First-principles data

Within GGA-PBEsol, T′-phase lanthanum cuprate (remark: without LO-TO splitting) is found to have a top optical phonon of 484 cm⁻¹. Experimentally, La2CuO4 (Cmce) has a highest zone-centre phonon of 684 cm⁻¹ (10 K, infrared reflectance with Kramers-Kronig analysis).
Within PET-OMat-S (machine-learned potential), Hf2InMo (#123) is found to have a shear modulus (Hill average) of 56.10 GPa, a Young's modulus (Hill average) of 145.0 GPa, an elastic constant C11 of 196.3 GPa, an elastic constant C12 of 90.59 GPa, an elastic constant C13 of 87.31 GPa and an elastic constant C33 of 141.2 GPa.
Cd5STe4 (R3m) (-1.6% uniaxial strain along [1-100]) was studied in Stillinger-Weber (force field), where its lowest optical phonon at the zone centre (negative if imaginary) equals 31.65 cm⁻¹.
Within PET-OMat-S+D3(BJ) (machine-learned potential), zircon-type ZrSiO4 (under biaxial strain of -1% in the (110) plane) is found to have an energy relative to the unstrained cell of 2.168 meV/atom and a mean in-plane stress, positive in tension of -3.163 GPa.
Within HSE, In2LaPdSi (#44) is found to have a volume of 22.1 Å³ per atom.
Ga3Ru4Zr (#123) was studied in PBEsol+DMFT, where its largest lasting moment of a d shell in the paramagnet equals 0.137 μB, its largest instantaneous moment of a d shell equals 1.467 μB and its mass enhancement of the quasiparticles equals 1.208.
N3VZr2 (#38) (in the unit cell of Nb2VN3) was studied in AM05, where its density of states within about 0.2 eV of the Fermi level equals 0.491 states/eV per atom.
AgPdSn4 (#123) was studied in HSE, where its energy of formation equals -0.17 eV per atom.
SSeTe2Ti2 (#156) was studied in vdW-DF-C09, where its lowest optical phonon at the zone centre (negative if imaginary) equals 27.56 cm⁻¹.
O (P42/mnm) (at 4.5 GPa) was studied in mTASK, where its net moment equals 1.00 μB per atom.
Within GGA-PBEsol, Au5Pd (#65) is found to have a calculated band gap of 0.00 eV.
Within r²SCAN+D3(BJ), LaGaSeS (Pm) is found to have a mean electron mass of 0.48 electron masses.